DFT results

Compound	Symmetry	System	Theory	Volume per atom [Å³/atom]	observed
monoclinic Si2GeO6	C2, #5	(001) biaxial strain, ε = -3%	rigid-ion Morse (force field)	13.0	-
monoclinic ordered Si0.25Ge1.75Mo	Pm, #6	-	PET-OMAD-S (machine-learned potential)	15.2	-
cubic ordered Sn0.125Si0.875	P-43m, #215	-	r2SCAN	21.7	-
rhombohedral Nb6TaN7	R-3, #148	pressurized to 6 GPa	r2SCAN	10.6	-
epsilon-TaN	P-62m, #189	-	PW91	11.5	volume 11.34 Å³/atom (diffraction)
cubic AlNi2Ti	Fm-3m, #225	-	PET-OMat-S (machine-learned potential)	12.7	-
WMoS4	P-3m1	-1% biaxial strain in the (0001) plane	LDA	16.6	-
Cu2SSe	P3m1	+2% biaxial strain in the (0001) plane	LDA	18.1	-
trigonal AlGa2As3	P3m1, #156	-	PET-OMAD-S (machine-learned potential)	22.8	-
hexagonal TaSiC2	P6_3mc, #186	-	SevenNet-0 (machine-learned potential)	12.2	-
HfTiS4	P21/m	-	PBEsol	18.2	-
tetragonal Al5Ag3	P4/mmm, #123	(001) biaxial strain, ε = +2%	EAM (force field)	16.9	-
corundum-type Ga2O3	-	-	GFN1-xTB (tight binding)	10.4	Ga2O3 (C2/m): volume 10.44 Å³/atom (273 K, diffraction)
GeSi2N4	P21/m	+1% biaxial strain in the (010) plane	GFN1-xTB (tight binding)	12.0	-
tetragonal TiHfSr2O6	P4/mmm, #123	-	PET-OMat-S (machine-learned potential)	13.2	-
α-quartz SiO2	-	(0001) biaxial strain, ε = +2.4%	r2SCAN+D4	13.0	unstrained SiO2 (P3221): volume 12.55 Å³/atom (diffraction)